Task: estimate the vdW-DF2 result for rock-salt LaSb [Fm-3m] (+2% biaxial strain in the (001) plane, other dimensions held) (remark: without LO-TO splitting).
Answer: highest zone-center phonon frequency 108 cm⁻¹

Q: What does MACE-MPA-0 (machine-learned potential) give for Cu8ZnCdO10 [R-3m] (remark: without LO-TO splitting)?
A: The highest zone-center phonon frequency is 417 cm⁻¹.

Task: estimate the DFT-PBEsol result for rhombohedral AlInCdO4 [R3m, no. 160] ((0001) biaxial strain, ε = +0.75%) (remark: without LO-TO splitting).
Answer: highest zone-center phonon frequency 676 cm⁻¹

Task: estimate the DFT-PBE result for tetragonal AlCoRuNb [P4mm, no. 99] (under uniaxial strain of +2% in the [001] direction) (remark: without LO-TO splitting).
Answer: highest zone-center phonon frequency 348 cm⁻¹

Task: estimate the GFN1-xTB (tight binding) result for WZrSe4 [P-6m2] (remark: without LO-TO splitting).
Answer: highest zone-center phonon frequency 271 cm⁻¹

Task: estimate the AM05 result for cubic nickel(II) selenide [F-43m, no. 216] (remark: without LO-TO splitting).
Answer: highest zone-center phonon frequency 264 cm⁻¹

Task: estimate the DFT (r2SCAN) result for TiGa3 [Pm-3m] (on the lattice of ScGa3) (remark: without LO-TO splitting).
Answer: highest zone-center phonon frequency 203 cm⁻¹

Q: What does DFT (r2SCAN) give for SnPbSi6 [R3m] (remark: without LO-TO splitting)?
A: The highest zone-center phonon frequency is 452 cm⁻¹.

Task: estimate the SevenNet-l3i5 (machine-learned potential) result for orthorhombic SnNiAg2 [Pmm2, no. 25] (remark: without LO-TO splitting).
Answer: highest zone-center phonon frequency 177 cm⁻¹

Task: estimate the PET-MAD-S 1.6 (machine-learned potential) result for B3Al2P3As2 [Imm2] (remark: without LO-TO splitting).
Answer: highest zone-center phonon frequency 712 cm⁻¹

Q: What does DFT-PBEsol give for orthorhombic Nb3TaN4 [Pmm2, no. 25] ((001) biaxial strain, ε = +3%) (remark: without LO-TO splitting)?
A: The highest zone-center phonon frequency is 573 cm⁻¹.

Q: What does PET-OMat-S+D3(BJ) (machine-learned potential) give for GaBNP [P-6m2] (+1% biaxial strain in the (0001) plane, other dimensions held) (remark: without LO-TO splitting)?
A: The highest zone-center phonon frequency is 934 cm⁻¹.

Q: What does MACE-MPA-0 (machine-learned potential) give for orthorhombic Ti3TaSi3Ge [Pmm2, no. 25] (remark: without LO-TO splitting)?
A: The highest zone-center phonon frequency is 369 cm⁻¹.

Q: What does rigid-ion Morse (force field) give for rhombohedral aluminum oxide [R3m, no. 160] (under uniaxial strain of -2.4% in the [0001] direction) (remark: without LO-TO splitting)?
A: The highest zone-center phonon frequency is 891 cm⁻¹.
Experiment gives unstrained Al2O3 (corundum, R-3c) a highest zone-centre phonon of 751 cm⁻¹ (ceramic, Raman backscattering).

Task: estimate the DFT-PBEsol result for trigonal HgCdSeTe [P3m1, no. 156] (remark: without LO-TO splitting).
Answer: highest zone-center phonon frequency 161 cm⁻¹

Q: What does DFT-PBE give for CuPt-ordered AlGaAs2 (under uniaxial strain of -3% in the [0001] direction) (remark: without LO-TO splitting)?
A: The highest zone-center phonon frequency is 364 cm⁻¹.

Task: estimate the MACE-MPA-0 (machine-learned potential) result for orthorhombic AlGaTi2 [Cmmm, no. 65] (remark: without LO-TO splitting).
Answer: highest zone-center phonon frequency 307 cm⁻¹

Task: estimate the DFT-PBEsol result for hexagonal PtRu5 [P-6m2, no. 187] (remark: without LO-TO splitting).
Answer: highest zone-center phonon frequency 272 cm⁻¹

Task: estimate the rev-vdW-DF2 result for h-BN [P63/mmc] (remark: without LO-TO splitting).
Answer: highest zone-center phonon frequency 1346 cm⁻¹
In experiments on BN (P63/mmc), the highest zone-centre phonon is 1366 cm⁻¹ (hexagonal, AA' stacking, Raman spectroscopy).

Task: estimate the GFN1-xTB (tight binding) result for SiSn [P63mc] (+2% uniaxial strain along [1-100]) (remark: without LO-TO splitting).
Answer: highest zone-center phonon frequency 360 cm⁻¹

Q: What does DFT-PBEsol give for dhcp aluminum (remark: without LO-TO splitting)?
A: The highest zone-center phonon frequency is 315 cm⁻¹.

Q: What does DFT (r2SCAN) give for tetragonal SnHfSi2O8 [I-4m2, no. 119] (remark: without LO-TO splitting)?
A: The highest zone-center phonon frequency is 1018 cm⁻¹.

Task: estimate the DFT-PBEsol result for WMo2N3 [C2/m] (remark: without LO-TO splitting).
Answer: highest zone-center phonon frequency 632 cm⁻¹

Task: estimate the DFT-PBEsol result for Mg5ZnO6 [Cmmm] (+1% biaxial strain in the (001) plane) (remark: without LO-TO splitting).
Answer: highest zone-center phonon frequency 551 cm⁻¹

Q: What does GFN1-xTB (tight binding) give for rhombohedral Al5Ga2As5Sb2 [R3m, no. 160] (remark: without LO-TO splitting)?
A: The highest zone-center phonon frequency is 357 cm⁻¹.

Q: What does rVV10 give for Ga2B2N3As [Pmm2] (remark: without LO-TO splitting)?
A: The highest zone-center phonon frequency is 1043 cm⁻¹.

Task: estimate the r2SCAN+D3(BJ)-ATM result for KLaHf2O6 [P4/mmm] (remark: without LO-TO splitting).
Answer: highest zone-center phonon frequency 790 cm⁻¹

Q: What does PET-OMAD-S (machine-learned potential) give for orthorhombic ScBN2 [Pna2_1, no. 33] (remark: without LO-TO splitting)?
A: The highest zone-center phonon frequency is 938 cm⁻¹.

Task: estimate the PET-OMat-S (machine-learned potential) result for rhombohedral Ti4ZrN5 [R-3m, no. 166] (remark: without LO-TO splitting).
Answer: highest zone-center phonon frequency 571 cm⁻¹

Q: What does PET-OMat-S (machine-learned potential) give for GeNiSi [F-43m] (on the lattice of CoNiSi) (remark: without LO-TO splitting)?
A: The highest zone-center phonon frequency is 328 cm⁻¹.

Task: estimate the DFT-PBEsol result for cubic ruthenium disulphide [Pa-3, no. 205] (at the lattice parameters of RuSe2) (remark: without LO-TO splitting).
Answer: highest zone-center phonon frequency 333 cm⁻¹

Task: estimate the DFT (r2SCAN) result for tetragonal Al2CuNi [P4/mmm, no. 123] ((100) biaxial strain, ε = +1%) (remark: without LO-TO splitting).
Answer: highest zone-center phonon frequency 351 cm⁻¹